Computed values

Task: estimate the DFT-PBEsol result for InAl$_{4}$AsSb$_{4}$ (space group R3m, #160).
Answer: cell volume per atom 28.9 Å³/atom

Q: What does SevenNet-0 (machine-learned potential) give for CsBa$_{2}$O$_{6}$I (space group R3, #146)?
A: The cell volume per atom is 21.2 Å³/atom.

Q: What does DFT-HSE06 give for dihafnium nitride (space group P4$_{2}$/mnm, #136)?
A: The cell volume per atom is 15.4 Å³/atom.

Q: What does PET-OMat-S (machine-learned potential) give for CoMn (space group R$\bar{3}$m, #166)?
A: The cell volume per atom is 10.8 Å³/atom.

Q: What does DFT-r2SCAN give for FrInO$_{2}$ (space group I$\bar{4}$2d, #122) (-2% strain applied along the [100] axis)?
A: The cell volume per atom is 21.9 Å³/atom.

Task: estimate the SevenNet-l3i5 (machine-learned potential) result for TaNb$_{5}$N$_{6}$ (space group R32, #155).
Answer: cell volume per atom 11.1 Å³/atom

Task: estimate the rigid-ion Morse (force field) result for beta-cristobalite SiO2 (space group I-42d) (remark: doubtful).
Answer: cell volume per atom 17.0 Å³/atom
Measurements on SiO2 (P3221) find a volume of 12.55 Å³/atom (diffraction).

Q: What does DFT-HSE06 give for zinc telluride (space group P6$_{3}$mc, #186)?
A: The cell volume per atom is 29.0 Å³/atom.
As measured, ZnTe (F-43m) has a volume of 28.22 Å³/atom (diffraction).

Task: estimate the r²SCAN+SOC result for Y2In (space group P63/mmc).
Answer: cell volume per atom 28.4 Å³/atom
In the lab, it shows a volume of 28.26 Å³/atom (diffraction).

Q: What does DFT-PBEsol give for CaRh$_{2}$GaSi (space group I4mm, #107)?
A: The cell volume per atom is 17.1 Å³/atom.

Q: What does LAK give for NbRh$_{2}$Pd (space group P4/mmm, #123)?
A: The cell volume per atom is 15.6 Å³/atom.

Task: estimate the SevenNet-l3i5 (machine-learned potential) result for V$_{5}$TaIr$_{2}$ (space group P$\bar{4}$m2, #115).
Answer: cell volume per atom 14.4 Å³/atom

Task: estimate the PET-MAD-S 1.6 (machine-learned potential) result for ordered Mg$_{0.5}$Zn$_{0.5}$O (space group P$\bar{4}$m2, #115) (-2% strain applied along the [001] axis).
Answer: cell volume per atom 11.8 Å³/atom

Task: estimate the PET-OMAD-S (machine-learned potential) result for Cu$_{2}$GeSTe$_{2}$ (space group Cm, #8).
Answer: cell volume per atom 23.4 Å³/atom

Task: estimate the DFT-HSE06 result for PtMn (space group Pm$\bar{3}$m, #221) (remark: not the ground state).
Answer: cell volume per atom 15.3 Å³/atom
In experiments on PtMn (P4/mmm), the volume is 13.79 Å³/atom (diffraction).

Q: What does PET-MAD-S 1.6 (machine-learned potential) give for ordered Mg$_{0.5}$Cd$_{0.5}$S (space group Pm, #6)?
A: The cell volume per atom is 25.6 Å³/atom.

Task: estimate the DFT-PBEsol result for AlSnSeS (space group Ima2).
Answer: cell volume per atom 24.2 Å³/atom

Q: What does vdW-DF3-opt2 give for ordered Cd$_{0.6}$Hg$_{0.4}$Se (space group R3m, #160)?
A: The cell volume per atom is 29.4 Å³/atom.

Task: estimate the DFT-HSE06 result for BiSbGeO$_{5}$ (space group Cm, #8) (+0.8% strain applied along the [001] axis).
Answer: cell volume per atom 14.8 Å³/atom

Task: estimate the r²SCAN+rVV10 result for manganese disulphide (space group R$\bar{3}$m, #166).
Answer: cell volume per atom 18.7 Å³/atom
Experiment gives MnS2 (Pa-3) a volume of 18.76 Å³/atom (diffraction).

Task: estimate the HISS result for NiLi$_{7}$ (space group Fm$\bar{3}$m, #225).
Answer: cell volume per atom 16.7 Å³/atom

Q: What does DFT (LDA) give for NiRh$_{3}$Al$_{8}$ (space group Pm$\bar{3}$m, #221)?
A: The cell volume per atom is 15.7 Å³/atom.

Task: estimate the DFT-PBEsol result for MgCdZnS$_{3}$ (space group Cm, #8).
Answer: cell volume per atom 22.0 Å³/atom

Task: estimate the DFT-r2SCAN result for InB$_{3}$As$_{4}$ (space group R3m, #160) (at a pressure of 10 GPa).
Answer: cell volume per atom 15.2 Å³/atom